Calculated properties

Task: estimate the DFT-PBEsol result for Al2C3Th2(210) surface (No. 58).
Answer: surface energy 1.6 J/m²

Task: estimate the r2SCAN, Reuss's bound at 300 K result for Hf3Ni3Sb4 (No. 220).
Answer: Reuss bulk modulus at 300 K by r2SCAN 128.9 GPa

Q: What does DFT-HSE06 give for AlGeTe3 (R-3)?
A: The computed least direct gap is 1.83 eV and the computed band gap with spin-orbit coupling is 1.50 eV.

Q: What does Boltzmann equation in r2SCAN, with Si's mass set to 72.6 give for Al2SeSi (No. 122) (temperature: 300, mass of: Si, mass: 72.6)?
A: The share of the lattice thermal conductivity that is tunnelling between modes at 300 K by the Boltzmann equation in r2SCAN, with one element's mass changed is 0.98 %, the share of the heat-carrying phonons' scattering that is by four-phonon collisions at 300 K by the Boltzmann equation in r2SCAN, with one element's mass changed is 9.8 %, the free path beyond which half of the heat is carried at 300 K by the Boltzmann equation in r2SCAN, with one element's mass changed is 206.7 nm, the lattice thermal conductivity along a at 300 K by the Boltzmann equation in r2SCAN, with one element's mass changed is 24.72 W/(m K), the lattice thermal conductivity along b at 300 K by the Boltzmann equation in r2SCAN, with one element's mass changed is 24.72 W/(m K) and the lattice thermal conductivity along c at 300 K by the Boltzmann equation in r2SCAN, with one element's mass changed is 23.48 W/(m K).

Q: What does DFT-r2SCAN give for SrLu2O4 (Pnma)?
A: The net magnetic moment is 0.0 μB per atom.

Q: What does DFT-r2SCAN give for Dy3MgMn4Si4 (No. 99)?
A: The lowest optical vibration at Γ is 56 cm⁻¹ and the highest vibration at Γ, without the longitudinal shift is 326 cm⁻¹.

Task: estimate the DFT-r2SCAN result for CdBeS2 (Pna21).
Answer: density 4.03 g/cm³, energy above competing phases 31 meV/atom and cohesive energy 3.68 eV/atom

Task: estimate the DFT-r2SCAN result for MoZn3 (No. 221).
Answer: product of λ and the phonons' mean square energy 63 meV² and logarithmic mean energy of the phonons that couple in r2SCAN, with any correction for spin-orbit coupling 21.1 meV

Q: What does r2SCAN+DMFT at 600 K with no U on the anions, paramagnetic, at long wavelengths give for LiTiVO4 (P43) (double counting: following, bands: r2scan, kelvin: 600, wavelength: 633)?
A: The long-wave refractive index by DMFT is 2.436.

Q: What does DFT-r2SCAN give for MgO5Sn2 (No. 63)?
A: The electronic permittivity by r2SCAN is 3.49.

Q: What does r2SCAN+rVV10 give for 1T-hafnium diselenide (No. 164)?
A: The density is 7.38 g/cm³, the energy above competing phases is -212 meV/atom and the cohesive energy is 5.58 eV/atom.
When it is measured, the density is 7.46 g/cm³.

Task: estimate the DFT-r2SCAN result for C15 HfFe2 (Fd-3m).
Answer: largest atomic moment 2.45 μB, magnetisation 0.99 T, size of the spin polarisation at Fermi level 3 % and lead of parallel spins over the best other order 173 meV per magnetic atom
Experiment gives HfFe2 (Fd-3m) a saturation moment per atom of 1.12 μB (4.2 K, saturation magnetization).

Task: estimate the DFT-HSE06 result for Ag2HgS3SiTe (No. 8).
Answer: computed band gap 1.1 eV

Q: What does r2SCAN+rVV10 give for Cl4LiV (No. 13) (temperature: 300)?
A: The share of the heat-carrying phonons' scattering that is by four-phonon collisions at 300 K by the Boltzmann equation in r2SCAN is 10.1 % and the free path beyond which half of the heat is carried at 300 K by the Boltzmann equation in r2SCAN is 17.6 nm.

Q: What does DFT-r2SCAN give for the (302) surface of SrDy2O4 (Pnma)?
A: The surface energy is 1.3 J/m².

Q: What does r2SCAN+U, with HSE06's ε∞ give for NaCo2(SeO4)2(OH)·H2O (No. 8)?
A: The largest coupling of a longitudinal thickness vibration is 2.8 %, the largest longitudinal piezoelectric voltage coefficient is 53.2 mV m/N, the largest harvesting figure e31,f²/ε is 0.6 GPa and the largest coupling of a shear thickness vibration is 0.8 %.

Q: What does DD-RSH-CAM give for geikielite (magnesium titanate)?
A: The computed band gap is 6.8 eV.
Experiment gives it a band gap of 3.7 eV (298 K).

Task: estimate the G₀W₀@r2SCAN result for Ti2TaCo (P4/mmm).
Answer: lifetime of electrons at 2 eV by G0W0 4.2 fs, inelastic mean free path of electrons at 2 eV by G0W0 1.3 nm, inelastic mean free path of electrons at 5 eV by G0W0 0.4 nm, lifetime of holes at 2 eV by G0W0 5.7 fs and inelastic mean free path of holes at 2 eV by G0W0 1.2 nm

Q: What does DFT-r2SCAN give for In3Ru (No. 136)?
A: The net magnetic moment is 0.0 μB per atom.

Q: What does r2SCAN+rVV10 give for K3NaSe8Sn3 (No. 125)?
A: The density is 4.17 g/cm³, the energy above competing phases is -1 meV/atom and the cohesive energy is 3.32 eV/atom.
Measurements on K3NaSe8Sn3 (tetragonal) find a density of 4.155 g/cm³ (X-ray density).

Task: estimate the DFT-r2SCAN result for HfZn4 (No. 74).
Answer: net magnetic moment 0.0 μB per atom

Task: estimate the DFT-HSE06 result for sodium tetrafluoroaluminate (No. 63).
Answer: computed band gap 9.2 eV

Q: What does DFT-r2SCAN give for Ho4Mn3RuSi4 (Pm) (remark: 4f moments left out)?
A: The largest atomic moment is 3.77 μB, the magnetisation is 0.00 T, the size of the spin polarisation at Fermi level is 0.00 % and the lead of parallel spins over the best other order is -85 meV per magnetic atom.

Q: What does r2SCAN+rVV10 give for BiCuTe2(013) surface (No. 62)?
A: The surface energy is 0.4 J/m².

Task: estimate the r2SCAN+rVV10 result for AgF4OV (No. 14).
Answer: net magnetic moment 0.0 μB per atom

Task: estimate the r2SCAN+U with the gap of HSE06, with independent particles result for tokyoite (Ba2HMnO9V2).
Answer: film's extinction coefficient k at 248 nm 0.20 and film's refractive index n at 248 nm 2.34

Task: estimate the DFT-r2SCAN result for La3ZnRhS7 (P63).
Answer: volume 23 Å³ per atom

Q: What does DFT-r2SCAN give for Ni3Sc2 (No. 64)?
A: The shear modulus is 36 GPa and the Young's modulus is 100 GPa.

Task: estimate the DFT-r2SCAN result for GaNbOs2(111) surface (No. 225).
Answer: surface energy 3.2 J/m²

Q: What does DFT-HSE06 give for CuCo4GaSe8 (F-43m)?
A: The lattice thermal conductivity in its best direction at 300 K by the Boltzmann equation in HSE06 is 13.77 W/(m K).

Task: estimate the DFT-r2SCAN result for the (01-12) surface of Sc3ZrO (R3m).
Answer: surface energy 1.4 J/m²

Task: estimate the rev-vdW-DF2 result for AgBiTe2 (R-3m).
Answer: density 8.11 g/cm³, energy above competing phases 11 meV/atom and states at Fermi level 0.14 per eV per atom
In the lab, AgBiTe2 (room-temperature phase, hexagonal) shows a density of 8.3 g/cm³ (298 K, not thermodynamically stable, X-ray).